Computed values

Hf3ZrO8 in Pmm2, (010) in-plane biaxial strain of +1.5%; PBEsol; atomic volume 11.2 Å^3/atom
FeNiCl4 in C2/m, -0.8% uniaxial strain along [010]; rev-vdW-DF2; lattice parameter a 11.65 Å; unit cell dimension b 3.441 Å; lattice constant c 6.072 Å; density 3.553 g/cm3; mean NN distance 2.406 Å; minimum first-shell distance around Cl 2.395 Å
Zn2SSe in P-4m2, (001) in-plane biaxial strain of +2%; PBE; lowest optical phonon frequency at Γ (imaginary shown as negative) 83.73 1/cm; average ε_∞ 6.664; n_∞ (orientational average) 2.582
AlIn4GaTe3Se3, free-standing 2D crystal, ε_biax = +1.5% in plane; PBEsol; E(ε) − E(0) 2.870 meV atom⁻¹; average in-plane stress σ_2D (+ tensile, − compressive) 0.994 N/m
Ta2CN in P4/nmm; PBE; lattice parameter a 3.142 Å; lattice constant c 8.942 Å; density 14.60 g/cm3; mean NN distance 2.202 Å; minimum first-shell distance around C 2.188 Å; longest C–neighbour distance in the first coordination sphere 2.222 Å
HfTaNb2C4 in P-6m2, uniaxially strained by -2.25% along [0001], zero transverse strain; PBE; mean NN distance 2.159 Å; minimum first-shell distance around Ta 2.161 Å; longest Ta–neighbour distance in the first coordination sphere 2.164 Å
SnSi2CGe2 in Imm2, [001]–[100] shear strain: +3%; PBEsol; mean NN distance 2.221 Å; minimum first-shell distance around Sn 2.263 Å; longest Sn–neighbour distance in the first coordination sphere 2.263 Å
spinel trihafnium tetranitride; LDA; electron effective mass 0.23 m₀
MoSeTe, free-standing 2D crystal, ε_biax = +2.4% in plane; r2SCAN; calculated band gap 0.94 eV
sodium metaphosphate in R-3c; B3LYP; calculated band gap 3.76 eV
indium(II) telluride-II; r²SCAN+D3(BJ)-ATM+SOC; density of states within about 0.2 eV of the Fermi energy 0.467 states/eV per atom
MgCd2MnS4 in Pm; PBEsol; bulk modulus B_0 61 GPa
AgFeC2O6 in R-3, -3% uniaxial strain along [0001], other dimensions held; PBE (remark: not the ground state); mean NN distance 1.485 Å; minimum first-shell distance around Fe 2.041 Å; longest Fe–neighbour distance in the first coordination sphere 2.041 Å
2H-indium monoarsenide; RPBE (remark: without LO-TO splitting); maximum zone-center phonon frequency (no LO-TO splitting) 202 1/cm [experimental value: InAs (P63mc): highest zone-centre phonon 217.2 cm⁻¹ (nanostructure, 78 K, Raman scattering)]
LaMnSbO in P4/nmm; PBE (remark: not the ground state); density 6.490 g/cm3; mean NN distance 2.544 Å; lattice parameter a 4.211 Å; lattice constant c 9.571 Å; mean distance between the manganese site and the 8 closest atoms 2.830 Å [experimental value: a = 4.247 Å (272 K, neutron powder diffraction)]
stannous sulfide, free-standing 2D crystal, ε_biax = +0.75% in plane; HSE03; conduction band minimum below the vacuum level 2.96 eV
CdZnS2 in P63mc, +1% biaxial strain in the (10-10) plane; MACE-MPA-0+D3(BJ) (machine-learned potential); atomic volume 22.5 Å^3/atom
Ta3Nb3V2N8 in P3m1, (0001) in-plane biaxial strain of -2.4%; LAK; density of states within about 0.4 eV of the Fermi energy 0.069 states/eV per atom
SrCaSn2O6 in I-42m; LDA; lattice parameter a 5.541 Å; lattice constant c 8.118 Å; density 6.145 g/cm3; mean NN distance 2.121 Å
ZrPI in P3m1; PET-MAD-S 1.6+D3(BJ) (machine-learned potential); bulk modulus B_0 32 GPa
Li2TaNbO6 in R3; LDA; atomic volume 10.3 Å^3/atom
carbon in Fd-3m; optB88-vdW; bulk modulus B_0 420 GPa [experimental value: bulk modulus 420 GPa (diamond, single crystal)]
Mg2SnSiO6 in R3, +3% biaxial strain in (0001), no Poisson relaxation; PBE; mean NN distance 1.931 Å; minimum first-shell distance around O 1.820 Å; longest O–neighbour distance in the first coordination sphere 2.200 Å
W4SeTe7 in Pm; r²SCAN+D3(BJ); calculated band gap 0.00 eV